DFT results

When a slab cut parallel to the (100) plane of MoAlSb (around 9 Å in thickness) is calculated with r²SCAN, the D(E) averaged from about 0.2 eV below to about 0.2 eV above EF is 0.747 states/eV per atom.
When AgCuAlGaSe₄ (Pm, #6) is calculated with TASK, the hole effective mass (harmonic mean over directions) is 0.490 m0.
When the Pb₂SSe(010) surface (Fmmm, #69) (15.0 Å slab) is calculated with r²SCAN+rVV10, the theoretical energy gap is 1.03 eV. As measured, bulk PbS0.5Se0.5 (alloy, Fm-3m) has a band gap of 0.33 eV (300 K).
We ran GGA-PBEsol on a (001) film of Pd6NiAl2 (about 12 Å thick ({110} on the underlying tetragonal axes), with In for the outermost Al) and found that its average distance from each atom to its closest neighbor is 2.538 angstrom, its thickness t measured between outermost atomic centres is 10.64 angstrom and its distance from a substituted site to the nearest host atom in the film is 2.626 angstrom.